First-principles data

Q: What does HSE06 give for trigonal Hf<sub>6</sub>N<sub>2</sub>O (P-31m)?
A: The volume per atom is 15 Å^3/atom.

Task: estimate the SevenNet-0 (machine-learned potential) result for Sr3PbSe4 (P4/mmm).
Answer: E<sub>f</sub> -1.7 eV/atom

Q: What does r2SCAN+rVV10 give for Hf2S3Te (P3m1)?
A: The E<sub>f</sub> is -1.6 eV/atom.

Task: estimate the PBEsol result for trigonal GeSi<sub>5</sub> (P3m1).
Answer: E<sub>f</sub> 0.0 eV/atom

Task: estimate the r2SCAN result for monoclinic AlLu<sub>2</sub>ScO<sub>6</sub> (C2/m).
Answer: E<sub>f</sub> -3.7 eV/atom

Q: What does HSE06 give for hexagonal MoN (P6<sub>3</sub>/mmc) (remark: without LO-TO splitting)?
A: The maximum zone-center phonon frequency (no LO-TO splitting) is 641 cm^-1.

Q: What does SevenNet-l3i5 (machine-learned potential) give for cubic GaCoMn<sub>2</sub> (F-43m) (ε<sub>biax</sub> = +2.4% in the (001) plane)?
A: The lowest optical phonon frequency at Γ (imaginary shown as negative) is -26.80 cm^-1.

Q: What does r2SCAN give for tetragonal ZnVNb<sub>6</sub> (I4/mmm) (remark: doubtful)?
A: The phonon contribution to the basal-plane electrical resistivity at room temperature is 57.06 micro-ohm cm, the ρ<sub>ph</sub>(300 K) along c is 135.6 micro-ohm cm, the electron-phonon coupling constant λ is 1.390 and the electron MFP at room temperature is 1.324 nm.

Task: estimate the PBEsol result for HgTe (F-43m) (-1.5% biaxial strain in the (001) plane).
Answer: lowest optical phonon frequency at Γ (imaginary shown as negative) 111.8 cm^-1

Q: What does HSE06 give for paramontroseite VO2 (Pnma) (-1.2% biaxial strain in the (010) plane)?
A: The net magnetization is 0.3 μB per atom.

Task: estimate the optB88-vdW result for trigonal AlLiCs<sub>2</sub>F<sub>6</sub> (P-3m1).
Answer: E<sub>f</sub> -3.5 eV/atom

Task: estimate the vdW-DF2 result for WAlO4 (Cmmm) (-4.5% uniaxial strain along [001]).
Answer: volume per atom 10 Å^3/atom
In experiments on unstrained WAlO4 (C2/m), the volume is 9.78 Å³/atom (diffraction).